Calculated properties

| Formula | Space group | System | Functional | Remark | Result | experimental value |
|---|---|---|---|---|---|---|
| tetragonal CdCu$_2$I$_4$ | P$\bar{4}$2m, No. 111 | - | HSE06 hybrid DFT | - | lowest optical phonon at the zone centre (negative if imaginary) 42.27 cm⁻¹ | - |
| rhombohedral CMoNNb | R3m, No. 160 | pressure: 5 GPa | TPSS | - | volume 11 Å³ per atom | - |
| tetragonal Al$_3$As$_2$CuSe$_2$ | P$\bar{4}$m2, No. 115 | - | DFT (PBEsol) | - | bulk modulus 73 GPa | - |
| tetragonal AuNi | P4/nmm, No. 129 | pressure: 2 GPa | rMS-RPBEl | - | magnetic moment 0.3 μB per atom | - |
| V4SiS8 | F-43m | - | rMS-RPBEl | doubtful: it includes the strain energy of another functional's geometry | formation energy -0.8 eV per atom | - |
| hexagonal Al$_2$B | P6$_3$/mmc, No. 194 | using the Al$_2$C cell parameters | DFT (PBEsol) | - | density of states within about 0.2 eV of the Fermi level 0.310 states/eV per atom | - |
| delafossite copper(I) aluminate | R$\bar{3}$m, No. 166 | - | DFT (PBEsol) | - | density 5.131 g/cm³; mean distance to the nearest neighbour 1.868 Å; lattice constant a 2.849 Å; lattice constant c 16.93 Å; mean distance from the Al site to its 6 nearest neighbours 1.908 Å | density = 5.104 g/cm³ (rhombohedral, X-ray), a = 2.857, c = 16.939 Å (delafossite) |
| cubic C$_4$Nb$_3$Zr | Pm$\bar{3}$m, No. 221 | - | WC | - | formation energy -0.7 eV per atom | - |
| monoclinic AgO$_2$Sr | C2/m, No. 12 | uniaxial strain ε = +2.4% along [001] | r²SCAN+D3(BJ) | without LO-TO splitting | highest zone-center phonon 511 cm⁻¹ | - |
| rhombohedral Ag$_2$CaCl$_6$Sn | R3, No. 146 | - | MACE-MPA-0 (machine-learned potential) | without LO-TO splitting | highest zone-center phonon 222 cm⁻¹ | - |
| zircon gadolinium orthovanadate | - | - | HSE06 hybrid DFT | - | volume 14 Å³ per atom | volume = 13.86 Å³/atom (293 K, diffraction) |
| orthorhombic Pt$_4$SiSn$_3$Ti$_4$ | Amm2, No. 38 | - | r2SCAN meta-GGA | without LO-TO splitting | highest zone-center phonon 316 cm⁻¹ | - |
| trigonal AlGa$_3$P$_2$Sb$_2$ | P3m1, No. 156 | using the Ga$_3$AlAs$_2$Sb$_2$ cell parameters | r2SCAN meta-GGA | without LO-TO splitting | highest zone-center phonon 398 cm⁻¹ | - |
| orthorhombic Li$_4$PRb$_2$Sb | Pmm2, No. 25 | - | HSE06 hybrid DFT | - | density 2.764 g/cm³; mean distance to the nearest neighbour 2.765 Å; lattice constant a 4.543 Å; lattice constant b 7.063 Å; lattice constant c 6.580 Å; mean distance from the Rb site to its first shell of neighbours 3.932 Å | - |
| SrLi2GeS2Se2 | C2 | -2% biaxial strain in the (001) plane | PET-OMat-S+D3(BJ) (machine-learned potential) | - | energy relative to the unstrained cell 5.080 meV/atom; mean in-plane stress, positive in tension -1.897 GPa | - |
| tetragonal SbZn$_2$Zr | I$\bar{4}$m2, No. 119 | - | MACE-MPA-0 (machine-learned potential) | - | bulk modulus 99 GPa | - |
| trigonal N$_3$TaW$_2$ | P31m, No. 157 | - | DFT (PBEsol) | - | formation energy -0.4 eV per atom | - |
| tetragonal barium disulfide (BaS$_2$) | I4/mmm, No. 139 | - | DFT (PBEsol) | - | density 4.090 g/cm³; mean distance to the nearest neighbour 2.465 Å; lattice constant a 4.255 Å; mean distance from the S site to its first shell of neighbours 2.104 Å | BaS2 (YbS2 type, C2/c): density = 3.84 g/cm³ (single crystal, X-ray density, X-ray diffraction) |
| tetragonal Cl$_4$SrZn | I4$_1$/a, No. 88 | - | optB88-vdW | - | volume 26 Å³ per atom | - |
| monoclinic ruthenium tetraoxide (RuO$_4$) | C2/c, No. 15 | pressure: 6 GPa | r²SCAN+D3(BJ) | - | volume 12 Å³ per atom | - |
| rhombohedral Na$_3$S$_3$SeV | R3m, No. 160 | - | MACE-MPA-0 (machine-learned potential) | - | shear modulus (Hill average) 3.58 GPa; Young's modulus (Hill average) 9.52 GPa; elastic constant C11 13.55 GPa; elastic constant C12 5.97 GPa; elastic constant C13 8.10 GPa; elastic constant C33 12.23 GPa | - |
| CsRb3Ni2O4 | Amm2 | - | HSE06 hybrid DFT | - | largest spin moment on one atom 1.463 μB | - |
| orthorhombic CSi$_2$Sn | Fmm2, No. 42 | - | r2SCAN meta-GGA | without LO-TO splitting | highest zone-center phonon 685 cm⁻¹ | - |
| cubic lithium hexafluorophosphate (LiPF$_6$) | Fm$\bar{3}$m, No. 225 | - | PET-MAD-S 1.6 (machine-learned potential) | - | volume 12 Å³ per atom | - |
| trigonal Al$_3$Co$_2$ | P$\bar{3}$m1, No. 164 | - | HISS | - | lowest optical phonon at the zone centre (negative if imaginary) 223.7 cm⁻¹ | - |
| orthorhombic indium monochloride (InCl) | Cmcm, No. 63 | +0.75% (001) biaxial strain | DFT (PBEsol) | without LO-TO splitting | highest zone-center phonon 130 cm⁻¹ | - |
| tetragonal AgAsGa$_2$Te$_2$ | I$\bar{4}$m2, No. 119 | - | r2SCAN meta-GGA | doubtful: two programs disagree under PBEsol | density 5.736 g/cm³ | - |
| LiZn2InO4 | I-42m | - | r2SCAN meta-GGA | - | electron effective mass 0.26 electron masses | - |
| Ta2Co | I4/mcm | - | DFT (PBEsol) | - | density of states within about 0.4 eV of the Fermi level 0.913 states/eV per atom | - |
| Ti5Pd | Cmmm | +3% uniaxial strain along [100], other dimensions held | r2SCAN meta-GGA | - | density of states within about 0.2 eV of the Fermi level 1.363 states/eV per atom; energy relative to the unstrained cell 8.981 meV/atom; uniaxial stress, positive in tension 5.416 GPa | - |
| monoclinic CaPd$_3$Si$_6$Sr$_2$ | C2/m, No. 12 | - | DFT (PBEsol) | - | density of states within about 0.4 eV of the Fermi level 0.306 states/eV per atom | - |
| orthorhombic PdPtScY | Amm2, No. 38 | - | PET-OMat-S (machine-learned potential) | - | lowest optical phonon at the zone centre (negative if imaginary) 85.21 cm⁻¹ | - |